Calculated properties

Task: estimate the HSE06 result for Mo$_{3}$NbTa$_{2}$ [No. 166].
Answer: computed E$_{g}$ 0.00 eV

Task: estimate the LDA result for Al$_{5}$NbTi$_{6}$ [No. 10].
Answer: electronic DOS in a window of about ±0.4 eV centered on the Fermi energy 0.857 states/eV per atom

Task: estimate the GW (G0W0@r2SCAN) result for a free-standing 2D crystal of MoS$_{3}$SeW (ε$_{yy}$ = +2%, other strain components zero, y in-plane and ⊥ shortest lattice vector).
Answer: computed minimum direct band gap 2.502 eV

Task: estimate the MS-PBEl result for HfO$_{8}$Ta$_{2}$Ti [No. 10] (under an applied pressure of 7.5 GPa).
Answer: magnetic moment per atom 0.15 μB/atom

Task: estimate the GW (G0W0@r2SCAN) result for AlGaInSb$_{3}$ [No. 8] (+3% strain along the [001] axis, no transverse cell relaxation).
Answer: computed E$_{g}$ 0.86 eV

Task: estimate the r²SCAN result for Hg$_{4}$MgTe$_{6}$Zn [No. 8].
Answer: E$_{f}$ -0.39 eV per atom

Q: What does PBEsol give for Al$_{3}$BSb$_{7}$Tl$_{3}$ [No. 160]?
A: The E$_{f}$ is 0.21 eV per atom.

Task: estimate the PBEsol result for In4SiO8 [C2/m].
Answer: electron band mass 0.23 m0

Task: estimate the r²SCAN result for Pb$_{4}$S$_{2}$SeTe [No. 121] (fixed Hg$_{4}$S$_{2}$SeTe cell).
Answer: average nearest-neighbor distance 2.619 angstrom and mean Pb-site bond distance (CN = 4) 2.676 angstrom

Task: estimate the LMBJ result for BaHfO$_{8}$Sb$_{2}$ [No. 12] (+1.5% (001) biaxial strain, out-of-plane dimension fixed) (remark: doubtful).
Answer: orientationally averaged effective hole mass (harmonic average) 7.090 m0

Q: What does PBEsol give for GaNi$_{4}$Pt$_{4}$ [No. 139]?
A: The transverse sound velocity v$_{t}$ of the polycrystalline aggregate is 2.432 km/s and the Debye temperature (elastic) is 347.0 K.

Task: estimate the r²SCAN result for AlCu$_{2}$ [No. 139].
Answer: calculated density 6.934 g/cc, average nearest-neighbor distance 2.521 angstrom, a-axis lattice constant 3.005 angstrom, unit cell dimension c 8.173 angstrom and mean Cu-site bond distance (CN = 8) 2.522 angstrom

Task: estimate the MS0 result for InLaPt$_{4}$ [No. 65].
Answer: reflectivity R(λ = 589 nm) 61.53 %, n at 589 nm 2.761, imaginary part of the refractive index at 589 nm 3.816, n at 193 nm 1.535 and imaginary part of the refractive index at 193 nm 1.530

Task: estimate the rev-vdW-DF2 result for Hf$_{5}$S$_{6}$Te$_{4}$ [No. 156] (+0.75% biaxial strain parallel to (0001)).
Answer: electronic DOS in a window of about ±0.4 eV centered on the Fermi energy 0.269 states/eV per atom, E$_{strain}$ 0.735 meV/atom and mean in-plane stress (negative in compression) 0.854 GPa

Task: estimate the MACE-MPA-0 (machine-learned potential) result for MoNb$_{2}$V [No. 123].
Answer: lowest zone-center optical phonon frequency (negative if imaginary) 121.1 cm^-1

Q: What does PBEsol give for NbSbTi [No. 62]?
A: The electronic DOS in a window of about ±0.4 eV centered on the Fermi energy is 0.614 states/eV per atom, the isotropic shear modulus μ (Hill approximation) is 60.69 GPa, the aggregate Young's modulus Y (VRH) is 158.6 GPa, the relative energy vs. the I4mm polymorph is -14.20 meV/atom, the Poisson's ratio (Voigt–Reuss–Hill average) is 0.306 and the isotropic aggregate V$_{P}$ is 5.288 km/s.

Task: estimate the MACE-MPA-0 (machine-learned potential) result for GeS$_{7}$SeSn$_{3}$ [No. 160].
Answer: E$_{f}$ -0.33 eV per atom

Task: estimate the LAK result for GeLu$_{4}$O$_{14}$Sn$_{3}$ [No. 166] (remark: doubtful: it includes the strain energy of another functional's geometry).
Answer: E$_{f}$ -2.90 eV per atom

Task: estimate the BLYP result for Cd$_{2}$Ni$_{3}$Pt$_{3}$ [No. 47] (ferromagnetic order).
Answer: electronic DOS in a window of about ±0.2 eV centered on the Fermi energy 0.906 states/eV per atom, spin polarisation in the vicinity of the Fermi level -32.71 % and maximum site-projected spin moment 0.498 μB

Task: estimate the HSE12s result for Ag7Al [Pmmm].
Answer: electronic DOS in a window of about ±0.2 eV centered on the Fermi energy 0.237 states/eV per atom

Task: estimate the HSE06 result for Ga$_{3}$Pu [No. 221].
Answer: atomic volume 19.2 Å³ per atom

Q: What does r²SCAN give for BiCr$_{7}$O$_{12}$ [No. 12]?
A: The computed k-mesh bandgap (can be wider than the actual bandgap, values under 0.1 eV given as 0) is 0.00 eV.

Q: What does r²SCAN give for Ga$_{8}$LaSr [No. 12] (+1.5% (001) biaxial strain, out-of-plane dimension fixed)?
A: The average nearest-neighbor distance is 2.737 angstrom, the shortest Ga nearest-neighbour distance is 2.521 angstrom and the maximum first-shell Ga–neighbour separation r$_{max}$ is 2.648 angstrom.

Task: estimate the r2SCAN+D3(BJ)+SOC result for C6H4BCl3N2S [C2/m].
Answer: atomic volume 14.0 Å³ per atom

Q: What does PET-OMat-S+D3(BJ) (machine-learned potential) give for C2H7NS [Cc] (at 3 GPa)?
A: The atomic volume is 8.2 Å³ per atom.
Measurements on C2H7NS (Cc) at ambient pressure find a volume of 9.54 Å³/atom (193 K, diffraction).

Q: What does HSE06 give for PbTh [No. 141]?
A: The computed E$_{g}$ is 0.00 eV.

Q: What does rSCAN give for BaBiO$_{3}$ [No. 225]?
A: The electronic DOS in a window of about ±0.2 eV centered on the Fermi energy is 0.140 states/eV per atom.

Q: What does rVV10 give for HfWS3Se [R3m]?
A: The atomic volume is 21.0 Å³ per atom.

Task: estimate the PBEsol result for In3Ga3PSb5 [Pmm2].
Answer: atomic volume 23.7 Å³ per atom

Q: What does LDA give for In$_{5}$TiZr$_{4}$ [No. 123]?
A: The electronic DOS in a window of about ±0.2 eV centered on the Fermi energy is 0.735 states/eV per atom.

Q: What does PBEsol give for Pd3AuIn5Sn3 [Cm]?
A: The E$_{f}$ is -0.39 eV per atom.

Task: estimate the PBEsol result for SSe$_{3}$Zn$_{4}$ [No. 25].
Answer: computed E$_{g}$ 1.36 eV